DFT results

When NaOH in Pbcm (-0.75% biaxial strain in the (010) plane) is calculated with PBEsol (remark: doubtful), the directional harmonic mean hole mass ⟨1/mh*⟩⁻¹ is 1.348 mₑ. When TaVN in P4/nmm is calculated with PBE, the unit-cell edge length a is 3.070 Å, the lattice constant c is 7.463 Å, the ρ_calc is 11.61 g/cm3 and the nearest-neighbor distance averaged over all atoms is 2.135 Å. We ran PET-OMAD-S (machine-learned potential) on LaCu in Pm-3m and found that its longitudinal wave velocity of the polycrystalline aggregate is 3.331 km s⁻¹, its isotropic aggregate VS is 1.382 km s⁻¹ and its Debye temperature from elastic wave velocities is 164.0 K. We ran PBEsol on ThRu2Ga2 in I4/mmm and found that its mean density of states in a window of roughly ±0.2 eV centred on EF is 0.441 states/eV per atom. When MoSSe in P-6m2 (+3% biaxial strain in the (0001) plane, other dimensions held) is calculated with PBE+D3(BJ), the nearest-neighbor distance averaged over all atoms is 2.487 Å, the smallest first-neighbour distance of selenium is 2.535 Å and the longest Se bond length in the first coordination shell is 2.535 Å. When a nanosheet of Ge2PBr (uniaxial Δa/a0 = +2.4%, with a the shortest lattice vector) is calculated with LDA, the IP is 5.78 eV. We ran MACE-MPA-0+D3(BJ) (machine-learned potential) on InGa5PAs5 in Cm and found that its VRH shear modulus G is 32.71 GPa, its E_VRH is 85.34 GPa, its Poisson's ratio νH in the Hill approximation is 0.305, its Vickers hardness (empirical model) is 4.939 GPa, its longitudinal wave velocity of the polycrystalline aggregate is 4.760 km s⁻¹ and its isotropic aggregate VS is 2.523 km s⁻¹. We ran LDA on WVSe2Te2 in P-6m2 (NM calculation) (remark: doubtful: it includes the strain energy of another functional's geometry) and found that its energy difference E − EFM (reference initialized as FM) is -9.57 meV per V atom. We ran LAK on Mg2SiGeO6 in R3 (remark: doubtful: it includes the strain energy of another functional's geometry) and found that its ΔHf is -2.68 eV/atom. When GeSiO4 in C2 (+2.4% strain along the [100] axis, no transverse cell relaxation) is calculated with HSE06@PBE, the calculated smallest direct gap is 5.561 eV. We ran RPBE+D3 on Ga2CS in R3m and found that its calculated smallest direct gap is 1.394 eV. We ran r²SCAN on Sr2Hg4TlIn in R-3m and found that its mean density of states in a window of roughly ±0.2 eV centred on EF is 0.460 states/eV per atom. We ran PBEsol on ScAlN2 in Cm (-1% biaxial strain parallel to (010)) and found that its average electron effective mass is 1.10 mₑ. When Sr3SnTi2O9 in Cmmm is calculated with PBEsol, the calculated smallest direct gap is 2.590 eV. We ran PBE on GeSi3O8 in C2/m (-2.4% biaxial strain in the (001) plane) (remark: without LO-TO splitting) and found that its highest phonon wavenumber at q = 0 (without LO–TO splitting) is 896 1/cm. We ran PBEsol on SnGeO4 in I41md and found that its ΔHf is -1.72 eV/atom. When Zn2SnO4 in Pbam (+1% biaxial strain parallel to (001)) is calculated with PBE, the calculated smallest direct gap is 1.066 eV. We ran PET-OMat-S+D3(BJ) (machine-learned potential) on CrSi2 in P6422 (4.5 GPa) and found that its volume is 11.2 Å^3/atom. As measured, CrSi2 (P6422) at ambient pressure has a volume of 12.02 Å³/atom (diffraction). When W3MoO12 in I4mm (2 GPa) is calculated with PET-MAD-S 1.6 (machine-learned potential), the volume is 13.8 Å^3/atom. We ran MACE-MPA-0 (machine-learned potential) on cristobalite-type GeO2 in P41212 (-1.6% biaxial strain parallel to (110)) and found that its strain energy is 1.027 meV/atom and its average in-plane stress (tensile positive) is -0.651 GPa. When Ti4C3N in R-3m is calculated with AM05, the volume is 9.7 Å^3/atom. When CdZn5S3Se3 in Cm (-1.5% biaxial strain parallel to (001)) is calculated with SevenNet-0 (machine-learned potential), the strain energy is 2.800 meV/atom and the average in-plane stress (tensile positive) is -1.317 GPa. We ran PET-OMat-S (machine-learned potential) on Ir2PtNiSi4 in Amm2 (-3.6% biaxial strain parallel to (010)) and found that its volume is 13.6 Å^3/atom. When chalcopyrite CuGaSe2 in I-42d (+3% biaxial strain parallel to (001)) is calculated with PBE, the unit-cell edge length a is 5.842 Å, the lattice constant c is 10.87 Å, the ρ_calc is 5.212 g/cm3, the nearest-neighbor distance averaged over all atoms is 2.466 Å, the smallest first-neighbour distance of gallium is 2.487 Å and the longest Ga bond length in the first coordination shell is 2.487 Å. When unstrained CuGaSe2 (I-42d) is measured, a = 5.618 Å. When unstrained CuGaSe2 (chalcopyrite, I-42d) is measured, the density is 5.57 g/cm³ (298 K).